Computed values

| crystal | symmetry | functional | average volume per atom [Å3/atom] | measured |
|---|---|---|---|---|
| MgZn2(AsO4)2 | P21/c | r2SCAN | 13.2 | - |
| Li$_3$La$_2$Ni$_2$ | Cmmm, No. 65 | r2SCAN | 23.5 | - |
| Ga$_2$Se$_3$ | I4$_1$md, No. 109 | r²SCANh | 28.0 | Ga2Se3 (Cc): volume 24.56 Å³/atom (diffraction) |
| PtGe$_4$ | Ccce, No. 68 | r2SCAN | 17.8 | - |
| LiY$_4$Al$_3$ | I4/mmm, No. 139 | r2SCAN | 23.9 | - |
| FeCo3Al2 | P-3m1 | r²SCAN+rVV10 | 11.2 | - |
| Sc$_3$Sb$_2$As | Immm, No. 71 | r2SCAN | 23.8 | - |
| CsGaSe$_3$ | P2$_1$/c, No. 14 | r²SCAN+rVV10 | 31.7 | volume 32.34 Å³/atom (diffraction) |